First-principles data

We ran EAM (force field) on the Mo-W-Al compound MoW6Al in R-3m and found that its cell volume per atom is 16 A^3/atom.

When hexagonal close-packed tin is calculated with AM05, the cell volume per atom is 26 A^3/atom. As measured, Sn (I41/amd) has a volume of 27.05 Å³/atom (diffraction).

We ran r²SCAN+D3(BJ) on C10H12N2O8S2 in P-1 (remark: doubtful) and found that its electron effective mass is 5.80 m0.

We ran HSE06 on YScCu2O4 (yttrium scandium copper oxide) in P-3m1 (-2.4% equibiaxial strain in (0001)) and found that its calculated direct gap Eg,dir is 3.980 eV.

When the Ti-In compound Ti5In2 in C2/m is calculated with r2SCAN, the cell volume per atom is 18 A^3/atom.

When Rb3NaAg2Bi2 in Pm is calculated with PBEsol, the electron effective mass is 0.16 m0.

We ran TM on Ba2SrRuO6 (barium strontium ruthenium oxide) in R-3 (remark: doubtful: it includes the strain energy of another functional's geometry) and found that its formation energy is -2.2 eV/atom.

We ran optB88-vdW on C12H12Cl4CuN2 in P-1 and found that its calculated band-gap energy is 0.5 eV.

We ran MACE-MPA-0 (machine-learned potential) on the Mn-Fe compound MnFe6 in C2/m (uniaxial strain ∥ [010]: +3%) (remark: not the ground state) and found that its cell volume per atom is 11 A^3/atom.

When CuAlTe2 (copper aluminum ditelluride) in P4_2/m is calculated with PBEsol, the formation energy is -0.1 eV/atom.

When In2Al4N5Sb in P3m1 is calculated with r²SCAN+D4, the cell volume per atom is 15 A^3/atom.

We ran MS0 on YbH4P2 in I41/amd (remark: 4f levels left out) and found that its calculated band-gap energy is 2.5 eV.

When GaAlBAs3 in Cm is calculated with MS0, the cell volume per atom is 20 A^3/atom.

When Pt6NiBi in P4/mmm is calculated with PBEsol, the cell volume per atom is 16 A^3/atom.

We ran mBJ on ZnGa2SnO6 (zinc gallium tin oxide) in R3 and found that its electron effective mass is 0.31 m0.

We ran PBEsol on Zn3CdHgSeTe4 in Pm (-1.5% uniaxial strain along [010]) and found that its cell volume per atom is 29 A^3/atom.

We ran PET-MAD-S 1.6 (machine-learned potential) on NaAg3HfTe4 (sodium silver hafnium telluride) in P-43m and found that its cell volume per atom is 33 A^3/atom.

We ran PBEsol on K2InGaSb2 (potassium indium gallium antimonide) in Cm and found that its bulk modulus B is 23 GPa.

When MgPd3Cu2 in P-3m1 is calculated with r2SCAN (remark: doubtful: two programs disagree under PBEsol), the 193 nm refractive index is 0.993.

We ran MACE-MPA-0 (machine-learned potential) on the Pt-Cu-Ni compound Pt5Cu2Ni in R-3m and found that its minimum optical phonon frequency ω_min at the Γ point (imaginary modes negative) is 46.13 1/cm.

When palmierite-type strontium orthovanadate (-1.5% equibiaxial strain in (0001)) is calculated with LDA, the electron effective mass is 1.83 m0.

We ran PET-OMAD-S+D3(BJ) (machine-learned potential) on C4H6O2Te2 in P-1 (remark: without LO-TO splitting) and found that its maximum zone-center phonon frequency (no LO-TO splitting) is 3062 1/cm.

We ran rSCAN on InGaAl2Sb4 (indium gallium aluminum antimonide) in R3m and found that its calculated direct gap Eg,dir is 0.357 eV.

We ran LDA on the Cr-Rh compound CrRh3 in Pm-3m (-1% equibiaxial strain in (001)) and found that its cell volume per atom is 13 A^3/atom.